Computed values

With PET-OMat-S+D3(BJ) (machine-learned potential), we obtain for In4Te2SeS in P3m1 (remark: without LO-TO splitting) a highest optical phonon frequency at Γ of 231 cm⁻¹.
Calculations on La₂Si₂O₇ (lanthanum disilicate) in Fd-3m, No. 227 (-0.8% uniaxial deformation along [001]) with MACE-MPA-0+D3(BJ) (machine-learned potential) (remark: without LO-TO splitting) yield a highest optical phonon frequency at Γ of 688 cm⁻¹.
Calculations on InGa₃Se₃S in P3m1, No. 156 with PBE+D3(BJ) (remark: without LO-TO splitting) yield a highest optical phonon frequency at Γ of 315 cm⁻¹.
With PET-OMat-S+D3(BJ) (machine-learned potential), we obtain for Cs6ZnSnTe6 in Cm (remark: without LO-TO splitting) a highest optical phonon frequency at Γ of 191 cm⁻¹.
With MACE-MPA-0 (machine-learned potential), we obtain for WMoO₆ in P4mm, No. 99 ([100] axis strained by +1.6%, remaining dimensions unchanged) (remark: without LO-TO splitting) a highest optical phonon frequency at Γ of 933 cm⁻¹.
With PET-MAD-S 1.6 (machine-learned potential), we obtain for rock-salt calcium telluride (+1% uniaxial deformation along [001]) (remark: without LO-TO splitting) a highest optical phonon frequency at Γ of 160 cm⁻¹.
With MACE-MPA-0+D3(BJ) (machine-learned potential), we obtain for KNbWO6 in Imma (remark: without LO-TO splitting) a highest optical phonon frequency at Γ of 938 cm⁻¹.
With GFN1-xTB (tight binding), we obtain for CoAuNi₂Si₄ in Pm, No. 6 (remark: doubtful: it relaxed to a cell whose proportions differ from the given one's by over 8%; without LO-TO splitting) a highest optical phonon frequency at Γ of 339 cm⁻¹.
Calculations on Al₄TeSe₂S in P3m1, No. 156 (at the lattice parameters of Ga₄TeSe₂S) with SevenNet-l3i5+D3(BJ) (machine-learned potential) (remark: without LO-TO splitting) yield a highest optical phonon frequency at Γ of 512 cm⁻¹.
Calculations on a sheet of MoSe2 (+0.5% biaxial strain in its plane) with MACE-MPA-0+D3(BJ) (machine-learned potential) (remark: without LO-TO splitting) yield a highest optical phonon frequency at Γ of 337 cm⁻¹.
Calculations on β-LiAl in Fd-3m (+3% uniaxial strain along [001], other dimensions held) with PBE (remark: without LO-TO splitting) yield a highest optical phonon frequency at Γ of 348 cm⁻¹.
Calculations on CuAlTe₂ (copper aluminum ditelluride) in I-42d, No. 122 (+1.2% uniaxial deformation along [110]) with PBE (remark: without LO-TO splitting) yield a highest optical phonon frequency at Γ of 304 cm⁻¹.
With CHGNet 0.3.0 (machine-learned potential), we obtain for Sr2SnMnO6 in P-3m1 (remark: not the ground state; without LO-TO splitting) a highest optical phonon frequency at Γ of 625 cm⁻¹.
Calculations on W₃Mo₄ in R3m, No. 160 with EAM (force field) (remark: without LO-TO splitting) yield a highest optical phonon frequency at Γ of 248 cm⁻¹.
As measured, unstrained Sb2SeTe2 (rhombohedral tetradymite-type, R-3m) has a highest zone-centre phonon of 168 cm⁻¹ (300 K, polarised micro-Raman). Calculations on tetradymite-type Sb₂SeTe₂ ((0001) plane strained biaxially by +1.6%) with vdW-DF-C09 (remark: without LO-TO splitting) yield a highest optical phonon frequency at Γ of 175 cm⁻¹.
Calculations on Pb₂CuH₆ in I4/mmm, No. 139 with PET-OMAD-S (machine-learned potential) (remark: doubtful: it relaxed to a cell whose proportions differ from the given one's by over 8%; without LO-TO splitting) yield a highest optical phonon frequency at Γ of 1435 cm⁻¹.
Calculations on Al₈As₇Sb in Pm, No. 6 (biaxially strained by +2% in the (001) plane, cell otherwise fixed) with PBEsol (remark: without LO-TO splitting) yield a highest optical phonon frequency at Γ of 353 cm⁻¹.
With PBEsol, we obtain for Na₂CaSe₂ in Ibam, No. 72 (remark: without LO-TO splitting) a highest optical phonon frequency at Γ of 271 cm⁻¹.
Calculations on Cd3BeS2Se2 in P3m1 with RPBE (remark: doubtful; without LO-TO splitting) yield a highest optical phonon frequency at Γ of 641 cm⁻¹.
With PBE, we obtain for ScRuCd₂ in Fm-3m, No. 225 (remark: without LO-TO splitting) a highest optical phonon frequency at Γ of 210 cm⁻¹.
Calculations on HfNiSi in F-43m, No. 216 with PBEsol (remark: without LO-TO splitting) yield a highest optical phonon frequency at Γ of 310 cm⁻¹.
With PBEsol, we obtain for AuCuSn₂ in P-3m1, No. 164 (remark: without LO-TO splitting) a highest optical phonon frequency at Γ of 213 cm⁻¹.
Calculations on Li₂MgZrO₄ in I-4m2, No. 119 (+1.6% uniaxial deformation along [001]) with PET-MAD-S 1.6 (machine-learned potential) (remark: without LO-TO splitting) yield a highest optical phonon frequency at Γ of 539 cm⁻¹.
Calculations on V₂NPO in P2/m, No. 10 with PET-OMAD-S (machine-learned potential) (remark: without LO-TO splitting) yield a highest optical phonon frequency at Γ of 776 cm⁻¹.
With PBE, we obtain for ScInN2 in P3m1 (remark: without LO-TO splitting) a highest optical phonon frequency at Γ of 548 cm⁻¹.
Calculations on TiAl in P-6m2 (at 12 GPa) with AM05 (remark: without LO-TO splitting) yield a highest optical phonon frequency at Γ of 399 cm⁻¹.
Measurements on unstrained PtO2 (α, P-3m1) find a highest zone-centre phonon of 560 cm⁻¹ (Eg, highest of Raman-active modes only, Raman scattering). Calculations on α-platinum dioxide in P-3m1, No. 164 ((0001) plane strained biaxially by +3.6%) with PET-MAD-S 1.6+D3(BJ) (machine-learned potential) (remark: without LO-TO splitting) yield a highest optical phonon frequency at Γ of 539 cm⁻¹.
With PBE, we obtain for LuYOsCu in F-43m, No. 216 (remark: without LO-TO splitting) a highest optical phonon frequency at Γ of 184 cm⁻¹.
Calculations on KCdSb in P4/nmm (+0.75% uniaxial strain along [110]) with PBEsol (remark: without LO-TO splitting) yield a highest optical phonon frequency at Γ of 143 cm⁻¹.
In experiments on InSb (zincblende, F-43m), the highest zone-centre phonon is 179.6 cm⁻¹ (300 K, polarized micro-Raman). With PBE, we obtain for wurtzite indium antimonide (remark: without LO-TO splitting) a highest optical phonon frequency at Γ of 166 cm⁻¹.
Experimentally, MgSiO3 (R-3) has a highest zone-centre phonon of 802 cm⁻¹ (powder, 293 K, Raman spectroscopy). Calculations on MgSiO₃ (magnesium metasilicate) in Imm2, No. 44 (initial space group Imm2) with SevenNet-0 (machine-learned potential) (remark: without LO-TO splitting) yield a highest optical phonon frequency at Γ of 864 cm⁻¹.
In the lab, unstrained BN (hexagonal layered (h-BN), P63/mmc) shows a highest zone-centre phonon of 1365 cm⁻¹ (powder, Raman spectroscopy). With rev-vdW-DF2, we obtain for BN (boron nitride) in P-6m2, No. 187 (biaxially strained by +3% in the (0001) plane, cell otherwise fixed) (remark: without LO-TO splitting) a highest optical phonon frequency at Γ of 1187 cm⁻¹.